First-principles data

| crystal | space group | system | measured | functional | remark | result |
|---|---|---|---|---|---|---|
| hexagonal La2O3 | P-3m1 | (10-11) surface, 11.8 Å film | bulk La2O3 (P-3m1): band gap = 5.5 eV (optical edge) | hybrid DFT (HSE06) | - | calculated electronic band gap 1.9 eV |
| tetragonal Ga2PSb | I-42d | - | - | RS-DDH | - | calculated largest gap near EF 1.328 eV; calculated highest occupied to lowest unoccupied eigenvalue gap 1.328 eV |
| Sn2Si5 | P1 | P substituting for Si (site 7 of 10), 1 in 20 | - | DFT (PBEsol) | - | DOS within ~0.4 eV of EF 0.214 states/eV per atom |
| Ni2SiO4 spinel | - | Pd at the Ni position (Pd_{Ni}), 1 out of 8 | - | hybrid DFT (HSE06) | - | maximum local spin moment 1.727 Bohr magnetons |
| cubic FrRbMnF6 | F-43m | (110) slab, 6.3 Å slab | - | DFT (PBEsol) | - | surface energy 0.1 J m⁻² |
| B5P3AsSb | R3m | Ge substituting for P (site 3 of 3), 1 in 12 | - | hybrid DFT (HSE06) | - | calculated largest gap near EF 0.984 eV; calculated highest occupied to lowest unoccupied eigenvalue gap 0.000 eV |
| tetragonal RhAl2 | I4/mmm | - | - | DFT (PBEsol) | doubtful: it relaxed to a cell whose proportions differ from the given one's by over 8% | volume per atom 14 Å^3/atom |
| hexagonal Ti4GaC2S | P-6m2 | Hg at the Ga position (Hg_{Ga}), 1 out of 4 | - | rev-vdW-DF2 | - | DOS within ~0.4 eV of EF 0.392 states/eV per atom |
| tetragonal AgSn | I4/m | (110) slab, 15.0 Å slab | - | DFT (r2SCAN) | - | surface energy 0.4 J m⁻² |
| Ga2Te5 | I4/m | - | Ga2Te5 (I4/m): smallest direct gap = 1.36 eV (film, optical absorption corrected for scattering) | DSH | - | calculated largest gap near EF 1.674 eV; calculated highest occupied to lowest unoccupied eigenvalue gap 1.674 eV |
| monoclinic PtSe2Br2 | C2/m | 2D sheet, 3-layer | - | r²SCAN+D3(BJ) | - | calculated electronic band gap 0.9 eV |
| monoclinic La4Te2SeS | P2/m | - | - | SOGGA | doubtful: the average over energy may be far from the value at the Fermi level itself, and can even change the other way | DOS within ~0.4 eV of EF 0.546 states/eV per atom |
| monoclinic SiGe3S4 | Cm | - | - | PBEsol+D3(BJ) | doubtful: it includes the strain energy of another functional's geometry | formation energy from the elements -0.3 eV atom⁻¹ |
| LaTaSi3 | - | slab model of the (11-20) surface, around 9 Å in thickness, indices relative to the ordered structure's axes, outermost Si exchanged for Sn | - | DFT (r2SCAN) | - | DOS within ~0.2 eV of EF 0.529 states/eV per atom |
| tetragonal LaTaO4 | I41/a | (001) slab, 11.5 Å slab | - | hybrid DFT (HSE06) | - | average nearest-neighbor distance 1.957 Å; film thickness t from the outermost nuclear positions 10.45 Å; smallest interatomic separation 1.828 Å |
| triclinic ZrTiV2Si8 | P1 | neutral N interstitial (N_{i}), relative to the pure elements, supercell of 36 atoms | - | DFT (r2SCAN) | - | energy of formation 0.4 eV |
| rhombohedral Y3Rh2 | R-3 | neutral N interstitial (N_{i}), cell size N_atoms = 30 | - | HSE03 | - | DOS within ~0.4 eV of EF 0.504 states/eV per atom |
| hexagonal CsScS2 | P63/mmc | (11-20) slab, 9.6 Å slab | - | SOGGA | - | electron affinity 2.1 eV |
| hexagonal CaCuSn | P-62m | - | - | hybrid DFT (HSE06) | doubtful: it includes the strain energy of another functional's geometry | formation energy from the elements -0.4 eV atom⁻¹ |
| tetragonal GaAl4As5 | I-4m2 | (100) slab, 4.0 Å slab | - | hybrid DFT (HSE06) | - | average nearest-neighbor distance 2.389 Å; film thickness t from the outermost nuclear positions 2.588 Å; smallest interatomic separation 2.386 Å |
| monoclinic WGeAs | C2/m | (110) slab, 12.1 Å slab | - | HISS+SOC | - | calculated electronic band gap 0.0 eV |
| Ca5AuZn4 | P4/mmm | - | - | PET-OMat-S (machine-learned potential) | - | formation energy from the elements -0.4 eV atom⁻¹ |
| Y2Zn2Al | P4/mbm | (100) surface, 13.8 Å film | - | DFT (PBEsol) | - | surface energy 1.4 J m⁻² |
| tetragonal ZrMn2Pd9 | P4/mmm | neutral missing Pd atom (v_{Pd}) (site 3 of 4), cell size N_atoms = 24 | - | DFT (PBEsol) | - | DOS within ~0.4 eV of EF 0.719 states/eV per atom; spin polarization near the Fermi level 10.15 %; total spin moment ms of the cell 16.61 Bohr magnetons; maximum local spin moment 3.951 Bohr magnetons |
| monoclinic La2NiAgZn | P21/m | (001) slab, 6.9 Å slab | - | DFT (r2SCAN) | - | average nearest-neighbor distance 2.631 Å; film thickness t from the outermost nuclear positions 4.752 Å; smallest interatomic separation 2.436 Å |
| CaCoSb2 | P4/nmm | (101) surface, 7.8 Å film | - | r²SCAN+rVV10 | - | DOS within ~0.2 eV of EF 0.540 states/eV per atom; spin polarization near the Fermi level 14.49 %; maximum local spin moment 2.040 Bohr magnetons |
| cubic K2NiPbN6O12 | Fm-3 | neutral missing O atom (v_{O}), cell size N_atoms = 44 | - | DFT (r2SCAN) | - | total spin moment ms of the cell 4 Bohr magnetons; maximum local spin moment 1.516 Bohr magnetons |
| orthorhombic MgZn3SeTe3 | Pmm2 | - | - | hybrid DFT (HSE06) | doubtful: it includes the strain energy of another functional's geometry | formation energy from the elements -0.8 eV atom⁻¹ |
| A15 Nb3Ir | - | - | - | PBEsol+DMFT | - | max. long-lived d moment (PM state) 0.062 Bohr magnetons; largest instantaneous d-electron local moment 1.718 Bohr magnetons |
| orthorhombic Ag3SiTe4 | Pmn21 | (110) slab, 11.3 Å slab | - | DFT (PBEsol) | - | surface energy 0.2 J m⁻² |
| CaZnSn | - | (001) film, about 8 Å thick (on the ordered crystal's own axes) | - | DFT (r2SCAN) | - | vacuum work function 2.7 eV |
| trigonal MoPd2Au2 | P-3m1 | - | - | PET-OMat-S (machine-learned potential) | without LO-TO splitting | highest optical phonon frequency at Γ 218 cm-1 |